Computed values

formula  symmetry  case  theory  result  experimental value
orthorhombic ordered Si0.5Ge0.5O2  Cmmm  -1.5% uniaxial deformation along [001]  HSE06@PBE  theoretical Eg 4.80 eV  -
monoclinic Ta3TiC4  C2/m  -  PET-OMat-S (machine-learned potential)  heat of formation -0.74 eV/atom  -
monoclinic LiAsI4  C2/m  -  PBEsol+D3  lowest zone-center optical phonon frequency (negative if imaginary) 54.60 1/cm  -
tetragonal Ga2NP  P-4m2  -  PET-OMAD-S (machine-learned potential)  elastic modulus C44 78.57 GPa  -
orthorhombic RuNiAg  Fmm2  -  PBE  average DOS within approximately ±0.2 eV of the Fermi level 1.454 states/eV per atom; mean Fermi speed 2.605 10⁵ m/s; spin polarization around the Fermi energy -20.93 %; maximum site-projected spin moment 0.700 Bohr magnetons  -
Heusler MnCo2Si  Fm-3m  -  r2SCAN  heat of formation -0.49 eV/atom  formation enthalpy -169.6 kJ/mol, or -0.4394 eV/atom (powder, 298 K, high-temperature direct synthesis calorimetry)
trigonal Cd2ZnCl6  P-3m1  +3% uniaxial deformation along [11-20]  PBE  electron band mass 0.72 mₑ  -
Cs2AgInF6  Fm-3m  on the lattice of Cs2NaInF6  PBEsol  mean nearest-neighbor separation 2.313 Å; ⟨d⟩ from the Ag site to its 6 NNs 2.365 Å  -
tetragonal In6P3As2Sb  P-4m2  -1.2% uniaxial deformation along [110]  PBEsol  unit-cell parameter a 4.269 Å; cell parameter along the c axis 18.23 Å; crystal density 5.266 g/cc; mean nearest-neighbor separation 2.596 Å; shortest In–X distance (X in the first shell) 2.570 Å; longest In–X distance (X = first-shell neighbor) 2.763 Å  -
orthorhombic ordered In0.25Ga0.75As  Amm2  ε_biax = +4.5% in the (001) plane, all other strains zero  GFN1-xTB (tight binding)  E_strained − E_unstrained 35.76 meV/atom; mean biaxial stress (tension positive) 4.709 GPa  -
tetragonal Sn2CGe  P-4m2  -  PW91+SOC  theoretical Eg 0.00 eV  -
rock-salt TiN  -  -  SevenNet-0 (machine-learned potential)  heat of formation -1.80 eV/atom  formation enthalpy -338 kJ/mol (cubic, 298 K)